Experimentally, unstrained Na (Im-3m) has a volume of 37.98 Å³/atom (78 K, diffraction). Calculations on bcc Na (+1% isotropic strain within the (110) plane) with EAM (force field) yield an atomic volume of 40.0 Å^3/atom. When Pd (Fm-3m) at ambient pressure is measured, the volume is 14.75 Å³/atom (diffraction). With DFT-r2SCAN, we obtain for face-centered cubic Pd (20 GPa) an atomic volume of 13.7 Å^3/atom. Calculations on Ti2MoCN2 (#139) with DFT-r2SCAN yield an atomic volume of 9.8 Å^3/atom. Experiment gives Cs2AgInCl6 (Fm-3m) a volume of 28.68 Å³/atom (213 K, diffraction). Calculations on Cs2AgInCl6 double perovskite (Fm-3m) with DFT-r2SCAN yield an atomic volume of 29.0 Å^3/atom. Experimentally, Li2MgPb (Fm-3m) has a volume of 19.49 Å³/atom (diffraction). Calculations on Li2MgPb (Fm-3m) with DFT-PBEsol yield an atomic volume of 19.1 Å^3/atom. Experiment gives CsF (Fm-3m) a volume of 27.11 Å³/atom (diffraction). With DFT-r2SCAN, we obtain for rock-salt CsF (Fm-3m) an atomic volume of 27.2 Å^3/atom. Experiment gives LiCoO2 (R-3m) at ambient pressure a volume of 8.06 Å³/atom (diffraction). With DFT-r2SCAN, we obtain for layered LiCoO2 (R-3m) (at 10 GPa) an atomic volume of 7.6 Å^3/atom. With DFT-PBEsol, we obtain for CuAu-ordered GaAs0.5P0.5 an atomic volume of 21.3 Å^3/atom. Calculations on half-Heusler MgPtSb with DFT-PBEsol yield an atomic volume of 20.6 Å^3/atom. In the lab, InN (P63mc) shows a volume of 15.39 Å³/atom (diffraction). With DFT-PBE, we obtain for w-InN an atomic volume of 16.0 Å^3/atom. Calculations on L12 Ni3Ge (+0.8% uniaxial strain parallel to [111]) with DFT-PBE yield an atomic volume of 11.5 Å^3/atom. With PET-OMat-S (machine-learned potential), we obtain for the hafnium zirconium carbide HfZr2C3 (#164) an atomic volume of 12.9 Å^3/atom. Calculations on ordered Sc0.5Al0.5N (#129) with MACE-MPA-0 (machine-learned potential) yield an atomic volume of 10.3 Å^3/atom. In experiments on AgAlS2 (P3m1), the volume is 18.14 Å³/atom (diffraction). Calculations on the silver aluminum sulfide AgAlS2 (#156) with DFT-PBEsol yield an atomic volume of 17.9 Å^3/atom. With DFT-PBE, we obtain for BPSe4 (#82) an atomic volume of 23.9 Å^3/atom. Measurements on Sn (I41/amd) at ambient pressure find a volume of 27.06 Å³/atom (298 K, diffraction). Calculations on β-Sn (2 GPa) with DFT (LDA) yield an atomic volume of 25.8 Å^3/atom. Calculations on Na2HgSe2 (I4/mmm) with SevenNet-0 (machine-learned potential) yield an atomic volume of 30.3 Å^3/atom. Experimentally, unstrained BPO4 (I-4) has a volume of 10.38 Å³/atom (diffraction). With PBEsol+D3, we obtain for cristobalite-like BPO4 (+3% isotropic strain within the (100) plane) an atomic volume of 10.4 Å^3/atom. Calculations on the beryllium mercury sulfide BeHgS2 (#160) (+1.2% uniaxial strain parallel to [0001]) with LAK yield an atomic volume of 20.5 Å^3/atom. In the lab, V (Im-3m) shows a volume of 13.73 Å³/atom (diffraction). Calculations on V (#229) with DFT (LDA) yield an atomic volume of 12.5 Å^3/atom. Experiment gives ZnSe (F-43m) at ambient pressure a volume of 22.55 Å³/atom (diffraction). With PBE+D3(BJ), we obtain for cubic ZnSe (1 GPa) an atomic volume of 22.5 Å^3/atom. Measurements on ScN (Fm-3m) find a volume of 10.94 Å³/atom (diffraction). With DFT-PBE, we obtain for rock-salt ScN (Fm-3m) an atomic volume of 11.5 Å^3/atom. In the lab, Ga (Cmce) at ambient pressure shows a volume of 19.59 Å³/atom (diffraction). With DFT-PBE, we obtain for α-Ga (5 GPa) an atomic volume of 18.9 Å^3/atom. As measured, Zr2Ni (I4/mcm) at ambient pressure has a volume of 18.32 Å³/atom (diffraction). With DFT-PBEsol, we obtain for Zr2Ni intermetallic (#140) (3 GPa) an atomic volume of 17.3 Å^3/atom.